Simulation summary

FeGa2N3 (Cmc21) was studied in a test of r²SCAN's magnetic order (no splitting calculated) (remark: not an altermagnet), where its mean AM spin splitting at the HSE06 level equals 0.000 eV.
the orthorhombic WNiB (001) surface (Pnma, No. 62) (non-spin-polarized) was studied in r²SCAN, where its surface formation energy equals 3.30 J m-2.
Within r²SCAN, triclinic WMo₂N₆ (P1̄, No. 2) is found to have a crystal density of 5.77 g/cm^3, an energy above the convex hull of competing phases of 87 meV atom⁻¹, an atomization energy per atom of 5.69 eV/atom and a N(E_F) of 0.09 per eV per atom.
Within r²SCAN, the tetragonal ScTi₄Mn₂ (101) surface (I4/mmm, No. 139) is found to have a surface formation energy of 1.74 J m-2.
Within r²SCAN, the orthorhombic Hf₂Se₃ (100) surface (Fddd, No. 70) is found to have a surface formation energy of 0.51 J m-2.
the orthorhombic Mn₇Cu₂Ga₃ (100) surface (Immm, No. 71) was studied in r²SCAN, where its E_vac − E_F equals 4.42 eV.
trigonal Cu₃Zn₃In (P3̄m1, No. 164) was studied in r²SCAN, where its E_form equals -0.08 eV/atom.
hexagonal NiMnS₂ (P6₃/mmc, No. 194) was studied in r²SCAN+rVV10, where its computed minimum direct energy gap equals 1.24 eV.
Within HSE06 with spin-orbit coupling, clausthalite (PbSe) is found to have a HSE06 separation of the Weyl nodes closest to the Fermi level of 0.00 Å⁻¹ and a log10 of the conduction electron concentration in cm⁻³ at 300 K (HSE06) of 16.9.
Experimentally, GeO2 (P42/mnm) has a band gap of 4.6 eV (rutile). rutile GeO₂ was studied in HSE06, where its computed minimum direct energy gap equals 3.74 eV.
rhombohedral Ti₂Ta₂N₃ (R3̄m, No. 166) was studied in r²SCAN, where its modulus of rigidity equals 149.5 GPa and its Young's modulus equals 383 GPa.
In the lab, SrCr2As2 (I4/mmm) shows an ordered moment of 1.9 μB (for Cr, give or take 0.1, at 12 K, by neutron diffraction, on a polycrystal). SrCr2As2 (P-3m1) was studied in r²SCAN, where its largest site-resolved magnetic moment equals 3.52 μB, its spontaneous magnetization equals 0.00 T, its modulus of the electron spin polarization P(E_F) equals 0.00 % and its min(E_non-FM) − E_FM equals -5.1 meV per magnetic atom.